First-principles data

Formula & Space group & Case & observed & Functional & Remark & Result \\
\hline
Hf2TaMoSi2 & Pmc21 & neutral Mo-on-Hf antisite (9-fold site), 24-atom cell, from the pure elements & - & MS-B86bl & doubtful: it includes the strain energy of another functional's geometry & formation energy E$_f$ 1.84 eV \\
yttrium ruthenium indium germanide (Y$_3$RuIn$_3$Ge$_2$) & P-62m, #189 & - & - & PET-OMAD-S (machine-learned potential) & - & lowest optical phonon frequency at Γ (imaginary shown as negative) 95.01 cm-1 \\
calcium manganese vanadium oxide (Ca$_2$Mn$_2$VO$_8$) & C2, #5 & - & - & r2SCAN meta-GGA & - & formation enthalpy -2.68 eV per atom \\
Al$_2$As$_5$In$_4$Sb & P3m1, #156 & - & - & rMS-RPBEl & - & calculated highest occupied to lowest unoccupied eigenvalue gap 0.000 eV \\
potassium gold phosphide (K$_5$AuP$_2$) & R-3m, #166 & - & - & DFT (PBEsol) & - & m$_e$* 0.27 m₀ \\
ordered Cd$_{0.625}$Zn$_{0.375}$S$_{0.375}$Se$_{0.625}$ & P3m1, #156 & Te at the S position (site 1 of 3), 1 in 9 & - & HSE06 hybrid DFT & doubtful: it includes the strain energy of another functional's geometry & substitution energy E$_{sub}$ 0.27 eV \\
Co-Pt-Al compound Co$_2$PtAl$_3$ & P4/mmm, #123 & - & - & mBEEF & - & calculated band gap 0.00 eV \\
Cr3Si-type PtTi$_3$ & - & - & volume = 15.91 Å³/atom (diffraction) & HSE06 hybrid DFT & - & V/N 15.7 Å³ per atom \\
Al5Sb3Se3 & Pmm2 & Si substituting for Al (next to 3 Sb and 1 Se), 1 in 20 & - & MGGAC & - & calculated widest band gap in the vicinity of the Fermi level 1.802 eV; calculated highest occupied to lowest unoccupied eigenvalue gap 0.000 eV \\
rock salt gallium nitride & Fm-3m, #225 & Pt at the Ga position, 1 in 27 & - & r2SCAN meta-GGA & - & cell length a 4.236 Å; mean distance between the dopant and its 6 nearest neighbours 2.109 Å; atomic volume change ΔΩ/Ω$_0$ 1.341 % \\
magnesium copper aluminum germanide (Mg$_3$CuAl$_3$Ge$_2$) & P-62m, #189 & (10-10) face, 5.8 Å film & - & DFT-LDA & - & DOS within ~0.2 eV of E$_F$ 0.569 states/eV per atom \\
Sr2NiCu & P63/mmc & - & - & PET-OMat-S (machine-learned potential) & - & bulk modulus B 28 GPa \\